Simulation summary

Calculations on tetragonal HfBa<sub>2</sub>O<sub>4</sub> (I4/mmm) with r2SCAN yield an atomic volume of 16.7 Å³ per atom. Calculations on NiSi (I41/amd) with r2SCAN yield an atomic volume of 11.0 Å³ per atom. Experimentally, NiSi (Pnma) has a volume of 12.10 Å³/atom (diffraction). Calculations on monoclinic Cu<sub>4</sub>SrBa<sub>3</sub>Sb<sub>4</sub> (C2/m) with PBEsol yield a calculated E<sub>g</sub> of 0.00 eV. Calculations on tetragonal SrHfO3 (I4/mcm) (+1% biaxial strain in the (001) plane) with PBEsol yield an ε<sub>s</sub> of 55.2. Experiment gives unstrained SrHfO3 (Pnma) a static permittivity of 19 (approximate value). With r2SCAN, we obtain for trigonal HfY<sub>2</sub>N<sub>3</sub> (P-3m1) an atomic volume of 13.4 Å³ per atom. Calculations on tetragonal AlIn<sub>2</sub>P<sub>2</sub>As (I-4m2) (under 3 GPa pressure) with SG4 yield an atomic volume of 23.4 Å³ per atom. With LDA, we obtain for orthorhombic ScGe (Cmcm) (biaxially strained by -0.8% in the (001) plane) an atomic volume of 17.8 Å³ per atom. With HSE06, we obtain for tetragonal NiHf<sub>4</sub>Si (I422) a DOS near E<sub>F</sub> (about ±0.2 eV) of 0.742 states/eV per atom. With PBEsol, we obtain for Zr5Co (P4/mmm) (+4.5% shear strain between [100] and [001]) (remark: without LO-TO splitting) a top zone-centre optical mode of 208 1/cm. Calculations on gamma-N (under 3 GPa pressure) with r2SCAN yield a calculated E<sub>g</sub> of 6.61 eV. Experiment gives N2 (Pa-3) an optical gap of 8.5 eV (film, 6 K, VUV absorption). With r2SCAN, we obtain for tetragonal Ga<sub>2</sub>NiV (P4/mmm) a lattice parameter along the a axis of 2.719 angstrom, a c-axis lattice parameter of 6.939 angstrom, a ρ<sub>calc</sub> of 8.064 g/cc and a mean nearest-neighbor separation of 2.540 angstrom. With r2SCAN, we obtain for tetragonal AlAsO<sub>4</sub> (I4<sub>1</sub>/amd) an atomic volume of 9.8 Å³ per atom. Experimentally, AlAsO4 (P3121) has a volume of 13.61 Å³/atom (173 K, diffraction). With HSE12s, we obtain for Cd2Hg3S3Se2 (Imm2) (+1.2% biaxial strain in the (001) plane) a calculated min. direct gap of 0.832 eV, a ΔE vs. the undeformed cell of 1.167 meV per atom and a mean in-plane stress (negative in compression) of 0.573 GPa. Calculations on monoclinic PtLi<sub>2</sub>O<sub>3</sub> (C2/m) with DD-RSH-CAM yield a calculated E<sub>g</sub> of 4.97 eV. Measurements on it find a band gap of 2.3 eV (UV-visible reflectance). With TASK, we obtain for trigonal HfBaSb<sub>2</sub>O<sub>8</sub> (P-3m1) a m<sub>e</sub>* of 0.52 mₑ. Calculations on delta-HfN ([111] axis strained uniaxially by +2.4%) with PET-MAD-S 1.6 (machine-learned potential) yield an atomic volume of 11.7 Å³ per atom. In experiments on unstrained HfN (Fm-3m), the volume is 11.53 Å³/atom (diffraction). With PBEsol, we obtain for LuCuIn3 (I4mm) a heat of formation of -0.16 eV/atom. With HSE06, we obtain for tetragonal AuNi<sub>2</sub>Pt<sub>3</sub> (P4/mmm) (under 10 GPa pressure) a total magnetic moment per atom of 0.52 μB/atom. Calculations on orthorhombic TiZrMgO<sub>5</sub> (Cmc2<sub>1</sub>) with r2SCAN yield a minimum optical phonon frequency ω<sub>min</sub> at the Γ point (imaginary modes negative) of 96.29 1/cm, an average high-frequency dielectric constant of 4.155 and a directionally averaged long-wavelength refractive index of 2.038. With HSE06, we obtain for Au2CuSbS4 (I-42m) (on the lattice of Ag2CuSbS4) a calculated E<sub>g</sub> of 0.00 eV. Calculations on γ′-Co<sub>3</sub>Ta with HSE06 yield an atomic volume of 11.5 Å³ per atom. In the lab, it shows a volume of 12.36 Å³/atom (diffraction). With PBEsol, we obtain for Pd4AuIn (C2/m) (at 9 GPa) an atomic volume of 15.0 Å³ per atom. With PBEsol, we obtain for orthorhombic VTaCN (Imm2) (remark: without LO-TO splitting) a top zone-centre optical mode of 658 1/cm. With PBEsol, we obtain for hexagonal Al<sub>3</sub>PdAg<sub>2</sub>Zr<sub>3</sub> (P-62m) a ρ<sub>calc</sub> of 6.955 g/cc, a mean nearest-neighbor separation of 2.666 angstrom, a lattice parameter along the a axis of 6.737 angstrom, a c-axis lattice parameter of 4.111 angstrom and an average distance from the Ag site to its 9 nearest neighbors of 2.796 angstrom. Calculations on ZnHgIn2F10 (P-1) with PBEsol yield a heat of formation of -2.16 eV/atom. Calculations on rhombohedral Bi<sub>2</sub>BaSe<sub>4</sub> (R-3m) with HSE06 yield a calculated E<sub>g</sub> of 1.13 eV. With WC, we obtain for orthorhombic Zn<sub>3</sub>SrBaO<sub>5</sub> (Amm2) a DOS near E<sub>F</sub> (about ±0.2 eV) of 0.094 states/eV per atom. With PET-MAD-S 1.6 (machine-learned potential), we obtain for orthorhombic PdRb<sub>2</sub>F<sub>2</sub>I<sub>2</sub> (Pmm2) (remark: without LO-TO splitting) a top zone-centre optical mode of 395 1/cm. Calculations on Ba3Zn2P4 (C2/m) with PBEsol yield a bulk elastic modulus of 51 GPa. Calculations on cubic ZnTe (F-43m) ([111] axis strained uniaxially by -1.6%) with HSE06 yield a calculated E<sub>g</sub> of 2.20 eV. Experiment gives unstrained ZnTe (F-43m) a band gap of 2.26 eV (298 K). With r2SCAN, we obtain for rock-salt NaCl (biaxially strained by +1.6% in the (110) plane) a ΔE vs. the undeformed cell of 1.559 meV per atom and a mean in-plane stress (negative in compression) of 0.894 GPa. With r2SCAN, we obtain for orthorhombic Ga<sub>2</sub>Ru (Fddd) (biaxially strained by -1% in the (100) plane) an atomic volume of 13.8 Å³ per atom.